## monoclinic Y2C3N6 (space group C2/m, No. 12)
v2-sregTM results
electron effective mass: 0.79 m_e

## wolframite-type MgWO4 (space group P2/c), +3.38% shear strain between [100] and [010]
DFT-PBEsol results
strain energy: 1.745 meV/atom
shear stress σs: 1.536 GPa

## rhombohedral V2CGe (space group R3m, No. 160)
DFT-r2SCAN results
volume per atom: 11.7 A^3/atom

## Cs2Rb2BeP2 (space group R-3m)
DFT-HSE06 results
reciprocal of the direction-averaged inverse hole effective mass: 1.437 m_e
Hill shear modulus: 6.03 GPa
VRH-averaged elastic modulus E: 16.00 GPa
second-order elastic constant C11: 25.98 GPa
second-order elastic constant C12: 11.21 GPa
second-order elastic constant C13: 7.67 GPa

## cubic Zr3SnO8 (space group P-43m, No. 215)
DFT (LDA) results
lowest zone-centre optic mode frequency (negative when imaginary): 114.7 cm⁻¹

## ScBr3 (space group R-3)
DFT-r2SCAN results
remark: doubtful: it includes the strain energy of another functional's geometry
formation energy per atom: -2.11 eV per atom
lab value: formation enthalpy -743.1 kJ/mol, or -1.925 eV/atom (298 K)

## rhombohedral Nb4Ru (space group R-3m, No. 166)
DFT-PBEsol results
density of states within about 0.4 eV of the Fermi energy: 0.674 states/eV per atom
Hill shear modulus: 81.31 GPa
VRH-averaged elastic modulus E: 216.6 GPa
second-order elastic constant C11: 316.3 GPa
second-order elastic constant C12: 155.2 GPa
second-order elastic constant C13: 171.5 GPa

## monoclinic Au4PdIn (space group C2/m, No. 12)
SOGGA results
volume per atom: 16.8 A^3/atom

## tetragonal YNi2Al (space group P4/mmm, No. 123)
DFT-PBEsol results
second-order elastic constant C13: 110.0 GPa
second-order elastic constant C33: 194.6 GPa
second-order elastic constant C44: 43.16 GPa
direction-averaged Drude plasma frequency: 5.464 eV
Drude ħω_p (ab-plane component): 5.325 eV
c-axis Drude plasma frequency: 5.732 eV

## FePt2Ni (space group Cmmm)
rev-vdW-DF2 results
magnetization M: 1.17 μB per atom

## Ta2GaC (space group R3m)
DFT-PBEsol results
second-order elastic constant C13: 149.7 GPa
second-order elastic constant C33: 339.7 GPa
second-order elastic constant C44: 149.8 GPa
direction-averaged Drude plasma frequency: 5.005 eV
Drude ħω_p (ab-plane component): 5.862 eV
c-axis Drude plasma frequency: 2.530 eV

## hexagonal TaPdS2 (space group P-6m2, No. 187)
OFR2 results
volume per atom: 17.5 A^3/atom

## orthorhombic SiSeS (space group I212121, No. 24)
DFT-r2SCAN results
ρ: 3.161 g/cm^3
average nearest-neighbor distance: 2.190 Å
length of lattice vector a: 5.615 Å
b: 5.821 Å
cell length c: 8.945 Å
mean S–neighbor distance (2 nearest neighbors): 2.145 Å
lab value: SiSeS (phase not stated): density 2.67 g/cm³ (orthorhombic, shock-synthesised, X-ray density)

## tetragonal YTi2TaO8 (space group I-4m2, No. 119)
GAM results
mean clamped-ion dielectric constant: 5.166
orientationally averaged refractive index in the long-wavelength limit: 2.273
birefringence Δn (ne − no): 0.229

## Zn4AsPN6 (space group Cm), +2% biaxial strain in the (010) plane, other dimensions held
DFT-r2SCAN results
lowest zone-centre optic mode frequency (negative when imaginary): 122.2 cm⁻¹
mean clamped-ion dielectric constant: 5.491
orientationally averaged refractive index in the long-wavelength limit: 2.343

## PtNi3O6 (space group R3)
TM results
largest on-site spin moment: 1.477 μ_B

## hexagonal ordered Mg0.5Zn1.5Ni (space group P6/mmm, No. 191), in the unit cell of MgPd2Zn3
DFT-r2SCAN results
density of states within about 0.2 eV of the Fermi energy: 0.431 states/eV per atom
largest on-site spin moment: 0.000 μ_B

## trigonal Fe3Al2Sn (space group P-3m1, No. 164)
WC results
calculated Eg: 0.00 eV

## HfAlC2 (space group P4/mmm), -2.4% uniaxial strain along [001]
DFT-HSE06 results
remark: without LO-TO splitting
top zone-centre optical mode: 716 cm⁻¹

## triclinic RbCdYBr5Cl (space group P1, No. 1), uniaxial strain ε = +2% along [001]
DD-PBE0 results
calculated minimum direct band gap: 6.214 eV

## Ca2ZnTe3 (space group P-3m1)
DFT-PBEsol results
electron effective mass: 0.33 m_e

## tetragonal ordered Cs0.5Rb0.5AuH3 (space group I-4m2, No. 119)
DFT-HSE06 results
remark: doubtful: it includes the strain energy of another functional's geometry
alloy formation enthalpy from the I4/mmm parent compounds CsAuH3 and RbAuH3: 3.649 meV/atom

## HgBeS2 (space group Cm)
r2SCAN+rVV10 results
formation energy per atom: -0.72 eV per atom

## tetragonal Mg4RhCu (space group I422, No. 97)
PET-OMat-S (machine-learned potential) results
remark: without LO-TO splitting
top zone-centre optical mode: 280 cm⁻¹

## CaSc2Ir3 (space group P4/mmm)
vdW-DF results
density of states within about 0.2 eV of the Fermi energy: 0.436 states/eV per atom

## rhombohedral RbIrSe2 (space group R3m, No. 160)
DFT-PBEsol results
remark: doubtful
mean clamped-ion dielectric constant: 10.53
direction-averaged lattice contribution to the thermal conductivity at 300 K: 7.324 W/(m K)
basal-plane (⊥ c) lattice thermal conductivity at T = 300 K: 9.990 W/(m K)
lattice contribution to the c-axis thermal conductivity at 300 K: 1.993 W/(m K)
Tr(κL)/3 at 300 K with zero isotopic mass variance: 7.522 W/(m K)
orientationally averaged refractive index in the long-wavelength limit: 3.245

## trigonal GaNH2 (space group P3m1, No. 156)
rev-vdW-DF2 results
volume per atom: 10.4 A^3/atom

## CuNb2Sb3 (space group P-4m2)
PET-OMat-S (machine-learned potential) results
Hill shear modulus: 60.95 GPa
VRH-averaged elastic modulus E: 154.7 GPa
second-order elastic constant C11: 151.0 GPa
second-order elastic constant C12: 102.4 GPa
second-order elastic constant C13: 72.32 GPa
second-order elastic constant C33: 209.4 GPa

## rhombohedral Ba2NiZn (space group R3m, No. 160)
DFT-PBEsol results
density of states within about 0.2 eV of the Fermi energy: 0.786 states/eV per atom
average Fermi velocity: 3.090 10⁵ m/s
Hill shear modulus: 7.09 GPa
VRH-averaged elastic modulus E: 18.82 GPa
second-order elastic constant C11: 41.46 GPa
second-order elastic constant C12: 21.53 GPa

## rhombohedral BaWF6 (space group R-3m, No. 166)
DFT-r2SCAN results
remark: doubtful: a missing or small moment may come from starting with too little spin, or none
formation energy per atom: -3.13 eV per atom

## tetragonal Zr6Ti4CuAg (space group I4/mmm, No. 139)
DFT-HSE06 results
formation energy per atom: 0.03 eV per atom

## orthorhombic Ta2O5 (space group Cmmm, No. 65), pressurized to 9 GPa
SevenNet-0 (machine-learned potential) results
volume per atom: 13.6 A^3/atom
lab value: Ta2O5 (Pmmm) at ambient pressure: volume 12.73 Å³/atom (diffraction)